Simulation summary

Compound  Space group  System  Theory  Remark  Result  observed
YIn15Sb16  Cm  (001) surface  r2SCAN+rVV10  -  surface energy 0.47 J/m2  -
Zn4Pt4La3  Immm  (114) slab  r2SCAN meta-GGA  -  surface energy 1.06 J/m2  -
ReCa4N4  P-1  -  r2SCAN meta-GGA  -  bulk modulus 93 GPa  -
Ba8Ni7SnF32  P1  -  r2SCAN+U  -  bulk modulus 63 GPa  -
Sr3GeO5  I4cm  -  r2SCANh  -  calculated band gap 4.37 eV  -
In7Te10  R32  magnesium-on-indium substitution (MgIn)  the study of a defect (r2SCAN+rVV10, against HSE06's band edges)  -  defect's formation energy in mid-gap, under the growth that favours it 0.40 eV  -
Zn7Cu  P-6m2  -  r2SCAN+rVV10  -  net magnetic moment 0.00 μB/atom  -
MoNi4  I4/m  -  r2SCAN meta-GGA  -  density 9.70 g/cm³; energy above competing phases 6 meV/atom; cohesive energy 4.89 eV/atom; states at Fermi level 1.06 per eV per atom  -
VMg2O3  P-3m1  (10-13) slab  r2SCAN+U  may be polar  surface energy 1.60 J/m2  -
HgWO4  C2/c  -  HSE06 hybrid DFT  -  net magnetic moment 0.00 μB/atom  -
defect chalcopyrite magnesium gallium selenide  -  -  r2SCAN meta-GGA  -  density 4.44 g/cm³; energy above competing phases -15 meV/atom; cohesive energy 3.44 eV/atom  -
Zn2GaPN4  I-4  (101) surface  r2SCAN meta-GGA  may be polar  surface energy 2.32 J/m2  -
Ti6TlSn  Pm-3  -  r2SCAN meta-GGA  -  largest atomic moment 0.81 μB; magnetisation 0.54 T; size of the spin polarisation at Fermi level 23 %; lead of parallel spins over the best other order 6 meV per magnetic atom  -
In2SrP2  P63/mmc  (10-10) slab  r2SCAN+rVV10  -  work function 3.28 eV  -
Mg8Hg3RuS12  P1  -  r2SCAN meta-GGA  -  volume 23.4 Å³/atom  -
SnSb12O20  I23  -  HSE06 with spin-orbit coupling where it matters, over all directions  -  mean electron effective mass 0.63 m_e  -
Ge7RuF32  I-43m  -  r2SCAN+rVV10, harmonic  relaxed again to a volume 8% smaller than its try's  lowest optical phonon at Γ (negative if imaginary) by r2SCAN -14 cm⁻¹; highest phonon at Γ without the LO shift by r2SCAN 789 cm⁻¹; lowest phonon among the waves that double the cell (negative if imaginary) by r2SCAN -63 cm⁻¹; most imaginary phonon (negative, or 0 if there is none) by r2SCAN -63 cm⁻¹; top of the phonon spectrum by r2SCAN 798 cm⁻¹  -
PdRhNb6  Pm-3  (201) slab  r2SCAN meta-GGA  -  work function 4.00 eV  -
Sr4Au3Zn  Pmm2  (010) surface, slab: large  the study of adsorption in BEEF-vdW (on RPBE's structures)  -  spread of the adsorption energy of COOH over BEEF-vdW's ensemble 0.28 eV; spread of the adsorption energy of HCOO over BEEF-vdW's ensemble 0.35 eV; spread of the adsorption energy of COOH less that of HCOO over BEEF-vdW's ensemble 0.11 eV  -
ZnRhSr2  R3m  -  r2SCAN+rVV10  -  shear modulus 11 GPa; Young's modulus 28 GPa  -
LaGeBO5  P3121  -  r2SCAN meta-GGA  -  volume 12.2 Å³/atom  LaGeBO5 (P31): volume 12.23 Å³/atom (diffraction)
Ga2SiTe  I-42d  -  HSEsol  -  volume 25.3 Å³/atom  -
ReHg3Mg8S12  P1  -  r2SCAN meta-GGA  -  volume 23.4 Å³/atom  -
Rh2LiGe  Fm-3m  -  r2SCAN meta-GGA  -  bulk modulus 188 GPa  -